Calculated properties

SnGe2SeTe2 [#44], biaxial ε∥ = +2.4%, (001) plane / mBJ / calculated electronic band gap 0.30 eV
Al3YO6 [#12], biaxial ε∥ = -3.6%, (001) plane / GW (G0W0@PBEsol) / calculated electronic band gap 7.19 eV
HfNbO4 [#65] / LDA / calculated electronic band gap 0.00 eV
O3-sodium chromium oxide / LDA (remark: not the ground state) / calculated electronic band gap 1.05 eV
stannite SnHgCu2Se4 [#121] / LAK / calculated electronic band gap 0.00 eV; vs lab value: band gap = 0.17 eV (stannite, 300 K, direct)
Ti2Pb2P3F3 [#47], biaxial ε∥ = -1.5%, (001) plane / PBEsol / calculated electronic band gap 0.00 eV
ordered Ge0.25Si0.75O2 [#47], strained +2.25% in shear between [001] and [100] / GW (G0W0@PBE) / calculated electronic band gap 6.63 eV
orthorhombic germanium(II) sulfide / HSE06@PBE / calculated electronic band gap 1.66 eV; vs lab value: band gap = 1.65 eV (orthorhombic, direct)
ordered Nb0.75Ta0.25O2 [#21], biaxial ε∥ = -1%, (100) plane / PBEsol / calculated electronic band gap 0.00 eV
ordered In0.5Ga0.5N [#187], fixed InAlN2 cell / PBE / calculated electronic band gap 0.00 eV; vs lab value: In0.5Ga0.5N (alloy, wurtzite, P63mc): band gap = 1.75 eV (film, 295 K, optical absorption)
ScInS3, 2D sheet / HSEsol / calculated electronic band gap 1.46 eV
Ta2LiAgO6 [#65] / HSE06@PBE / calculated electronic band gap 3.52 eV
orthorhombic perovskite sodium metaantimonate, relaxed from Pna2_1 / vdW-DF2 / calculated electronic band gap 1.46 eV; vs lab value: NaSbO3 (ilmenite, R-3): band gap = 3.6 eV
RbSbF6 (rubidium hexafluoroantimonate) [#148], biaxial ε∥ = -1.2%, (10-10) plane / PBE0@PBE / calculated electronic band gap 8.30 eV
PbSrF4 [R-3m] / GW (G0W0@PBE) / calculated electronic band gap 6.96 eV
HfSc2BaO6 [#123] / HSEsol / calculated electronic band gap 2.65 eV
InScYN3 [#107], biaxial ε∥ = +1%, (100) plane / PBEsol / calculated electronic band gap 0.55 eV
Mg3SbBi [#156], biaxial ε∥ = -0.8%, (0001) plane / r2SCAN / calculated electronic band gap 0.51 eV
cubic hafnium dioxide / LDA / calculated electronic band gap 3.64 eV; vs lab value: HfO2 (amorphous): band gap = 5.7 eV (electron energy loss spectroscopy)
ReVTe4 [#187], at 0.5 GPa / HSEsol / calculated electronic band gap 0.00 eV
SnSi6C3 [#8], at 3 GPa / PBEsol / calculated electronic band gap 0.00 eV
ordered Na0.8Li0.2F [#139], biaxial ε∥ = -1%, (001) plane / PBE / calculated electronic band gap 6.22 eV
NbZrN2 [#123], biaxial ε∥ = -3.6%, (110) plane / PBEsol / calculated electronic band gap 0.00 eV
BiTlI4 [#65] / GW (G0W0@PBE) / calculated electronic band gap 1.64 eV